Within GGA-PBEsol, CsYO2 (space group P6_3/mmc, #194) is found to have a formation energy per atom of -2.77 eV/atom.
Within r²SCAN, ZrGeSi2O8 (space group C2/m, #12) (at 4 GPa) is found to have a calculated min. direct gap of 3.647 eV.
Within GGA-PBEsol, TlGaSeTe (space group P4/mbm, #127) is found to have a calculated VBM–CBM gap of 0.41 eV.
Within GGA-PBEsol, CoNiGe4 (space group R-3m) (on the lattice of RuNiGe4) is found to have a DOS near EF (about ±0.2 eV) of 0.409 states/eV per atom.
PtAl4 (space group I4/m, #87) was studied in EAM (force field), where its mean atomic volume equals 15.5 A^3/atom.
BiGaPSb (space group Pmm2, #25) was studied in PET-OMAD-S (machine-learned potential) (remark: without LO-TO splitting), where its highest Γ-point phonon frequency equals 295 cm^-1.
Within AM05, ordered W0.5Mo0.5Ru3 (space group P-6m2, #187) is found to have a DOS near EF (about ±0.2 eV) of 1.042 states/eV per atom.
Within MACE-MPA-0 (machine-learned potential), NbV3O8 (space group Cmmm) (remark: without LO-TO splitting) is found to have a highest Γ-point phonon frequency of 723 cm^-1.
Al3As2Sb (space group P3m1, #156) was studied in PBEsol+D3(BJ), where its calculated VBM–CBM gap equals 0.66 eV.
Within revPBE, rutile titania (space group P4_2/mnm, #136) (+2% uniaxial strain along [001]) is found to have an E_strained − E_unstrained of 4.627 meV atom⁻¹ and an applied uniaxial stress (σ > 0 for tension) of 6.767 GPa.
ordered In0.5Al0.5As0.75P0.25 (space group R3m, #160) was studied in GGA-PBEsol, where its formation energy per atom equals -0.31 eV/atom.
Ba4PbO5 (space group I4/mmm, #139) was studied in GGA-PBE, where its density ρ equals 6.495 g/cc, its mean nearest-neighbour distance equals 2.699 Å, its lattice parameter a equals 3.931 Å, its unit-cell parameter c equals 27.67 Å and its average distance from the Pb site to its 2 nearest neighbors equals 2.647 Å.
ferroelectric lithium tantalate (space group R3c, #161) was studied in GGA-PBEsol, where its formation energy per atom equals -2.76 eV/atom. In the lab, LiTaO3 (R3c) shows a formation enthalpy of -1416 kJ/mol (rhombohedral, powder, 298 K, oxide melt solution calorimetry with thermochemical cycle).
Within GGA-PBEsol, Cd3MnS4 (space group Pmm2, #25) is found to have a magnetization M of 0.00 μB per atom.
Within GGA-PBE, Fe2CoPd5 (space group P4/mmm, #123) is found to have a maximum site-projected spin moment of 3.085 μ_B.
Within GGA-PBEsol, ordered Cs0.5Rb0.5I (space group P-3m1, #164) (on the lattice of CsRbBr2) (remark: without LO-TO splitting) is found to have a highest Γ-point phonon frequency of 111 cm^-1.
ordered Cd0.5Hg0.5Te (space group P3m1, #156) (at 1.5 GPa) was studied in GGA-PBEsol, where its lattice parameter a equals 4.534 Å, its unit-cell parameter c equals 7.436 Å, its density ρ equals 7.126 g/cc, its mean nearest-neighbour distance equals 2.778 Å and its average distance from the Hg site to its 4 nearest neighbors equals 2.787 Å.
ordered Cd0.5Hg0.5Se (space group P-4m2, #115) was studied in r²SCAN+D3(BJ), where its C33 equals 62.44 GPa, its C44 equals 21.14 GPa, its polycrystalline Poisson's ratio ν (Hill average) equals 0.379, its longitudinal wave velocity of the polycrystalline aggregate equals 3.258 km s⁻¹, its shear sound speed (polycrystalline) equals 1.437 km s⁻¹ and its Debye temperature ΘD from the average sound velocity equals 157.4 K.
Within PET-OMat-S (machine-learned potential), Pd2Si (space group P63/mmc) is found to have a frequency of the lowest Γ-point optical mode (negative values denote imaginary frequencies) of -138.7 cm^-1.
Within PET-OMAD-S (machine-learned potential), PbSn (space group P4/mmm, #123) is found to have a formation energy per atom of 0.10 eV/atom.
Within r²SCAN, LuYZrTa (space group Pmm2, #25) (-1.5% biaxial strain in the (001) plane) is found to have a DOS near EF (about ±0.2 eV) of 1.043 states/eV per atom, a mean magnitude of the group velocity on the Fermi surface of 2.582 10⁵ m/s, an E_strained − E_unstrained of 5.553 meV atom⁻¹ and a mean in-plane stress (negative in compression) of -2.106 GPa.
Within r²SCAN, a two-dimensional crystal of TaRe2S5Se (remark: doubtful) is found to have a vacuum work function of 4.72 eV.
aluminum thiophosphate (AlPS4) (space group P-42c, #112) was studied in PBE+D3(BJ), where its frequency of the lowest Γ-point optical mode (negative values denote imaginary frequencies) equals 69.41 cm^-1, its one-third of the trace of the high-frequency dielectric tensor equals 4.650, its long-wavelength refractive index n∞ averaged over polarisation directions equals 2.156 and its birefringence Δn (ne − no) equals -0.023.
Within GGA-PBEsol, Cs2LiScCl6 (space group R-3m) is found to have a formation energy per atom of -2.16 eV/atom.